PBEsol gives Rh₂FeGe (Fm3̄m) (cell parameters taken from FeCo₂Ge) a mean Fermi velocity of 2.011 10⁵ m/s, a spin polarisation near the Fermi level of -81.59 % and a largest spin moment on one atom of 2.623 μB.

PBEsol gives Al₂Ga₃P₄As (R3m) ((0001) plane strained biaxially by +1.5%, remaining dimensions unchanged) a calculated smallest direct gap of 1.245 eV.

r2SCAN gives copper(II) chromate (Cmcm) (uniaxial strain ∥ [100]: +0.8%) (remark: doubtful: this method may have relaxed the cell to another structure than the given one) a volume of 11.6 Å³/atom.

HSE06 predicts that Sn₂GeSeTe₂ (P3m1) (-1% (0001) biaxial strain) has a calculated band gap of 0.42 eV.

r2SCAN gives ZnN₆ (C2) (-3% (001) biaxial strain) (remark: doubtful) a mean electron effective mass of 0.97 m_e.

r2SCAN gives LaWO4 (Cmmm) a density of states within about 0.2 eV of the Fermi level of 0.394 states/eV per atom, a shear modulus (Hill average) of 51.50 GPa, a Young's modulus (Hill average) of 140.6 GPa, a Poisson's ratio (Hill average) of 0.365, a longitudinal speed of sound in a polycrystal of 5.724 km/s and a transverse speed of sound in a polycrystal of 2.636 km/s.

optB86b-vdW+SOC gives CaScCu2Ge2 (P-3m1) a density of states within about 0.2 eV of the Fermi level of 0.425 states/eV per atom.

PBEsol predicts that LaRuCrSi2 (I-4m2) (remark: without LO-TO splitting) has a highest zone-center phonon frequency of 385 cm-1.

mBEEF predicts that InLaRb₂O₄ (P2/m) (cell parameters taken from Rb₂LaYO₄) has a hole mass (harmonic mean over directions) of 1.763 m_e.

TM gives Ni₂FeB (Pnma) (+0.5% (001) biaxial strain) a density of states within about 0.4 eV of the Fermi level of 0.704 states/eV per atom, a spin polarisation near the Fermi level of -46.04 % and a largest spin moment on one atom of 2.437 μB.

OFR2 predicts that Ag₈Au (I4/mmm) (+0.5% (001) biaxial strain) has a density of states within about 0.2 eV of the Fermi level of 0.270 states/eV per atom.

mBEEF predicts that Cd₃Mg₂Se₃Te₂ (R3m) has a calculated band gap of 1.01 eV.

LDA predicts that tantalum diselenide (Fmm2) (+2% (010) biaxial strain) has a density of states within about 0.2 eV of the Fermi level of 0.872 states/eV per atom and a mean Fermi velocity of 2.546 10⁵ m/s.

SevenNet-0 (machine-learned potential) gives Pt4Cd3Al (I4/mmm) a bulk modulus of 151 GPa.

SevenNet-l3i5 (machine-learned potential) gives HfBi₂CaO₆ (P6̄m2) a volume of 16.1 Å³/atom.

MACE-MPA-0 (machine-learned potential) gives lithium bismuthate (R3c) a formation energy of -1.36 eV/atom.

MACE-MPA-0 (machine-learned potential) predicts that Hf₄CN (I4̄m2) has a formation energy of -0.97 eV/atom.

rev-vdW-DF2 predicts that Al₂Ca₂Se₅ (P3̄m1) has a bulk modulus of 36 GPa.

r2SCAN+D3(BJ) gives Pt₃TeS₃Se₂ (P3m1) (-1% (0001) biaxial strain) a strain normal to the (0001) plane of 2.315 %.

SCAN+rVV10 predicts that Ca4Sn2S3O5 (Pm) (+0.5% biaxial strain in the (001) plane) has a calculated band gap of 1.18 eV.

PBEsol predicts that strontium orthogermanate (Fddd) (uniaxial strain ∥ [100]: +1.6%) has a mean electron effective mass of 0.39 m_e.

MS2 gives TaIr7 (Fm-3m) a density of states within about 0.2 eV of the Fermi level of 0.782 states/eV per atom.

r2SCAN+D3(BJ) gives Be₂F₃I (Cm) a mean electron effective mass of 0.48 m_e.

PET-MAD-S 1.6 (machine-learned potential) predicts that Sn₂Sr₂SeS₃ (I4/mmm) has a volume of 26.9 Å³/atom.

GW (G0W0 from PBEsol) predicts that GeSi₅ (P3m1) (uniaxial strain ∥ [112̄0]: -1.2%) has a calculated smallest direct gap of 1.390 eV.

evGW0@PBEsol gives CaHF (Pmmn) an onset of strong absorption (10 per μm) of 6.920 eV, a reflectance at 589 nm of 5.045 %, a refractive index at 589 nm of 1.579, an extinction coefficient at 589 nm of 0.000, a refractive index at 193 nm of 1.904 and an extinction coefficient at 193 nm of 0.022.

PBEsol gives GaVAg₂O₄ (C2/m) a volume of 11.8 Å³/atom.

r2SCAN predicts that In₂GaFe₃ (P4/mmm) (remark: doubtful: it relaxed to a cell whose proportions differ from the given one's by over 8%) has a lowest optical phonon at the zone centre (negative if imaginary) of 29.18 cm⁻¹.

PBEsol gives wurtzite copper hydride a hole mass (harmonic mean over directions) of 0.456 m_e.

r2SCAN+D3(BJ) gives tin disulfide (P2₁/c) a mean electron effective mass of 0.32 m_e.

r2SCANh predicts that HfZrO₄ (R3̄m) has a calculated smallest direct gap of 5.027 eV.

In the lab, CrCoGe (P63/mmc) shows a volume of 12.43 Å³/atom (300 K, diffraction). PET-OMat-S (machine-learned potential) predicts that CrCoGe (P63/mmc) has a volume of 12.2 Å³/atom.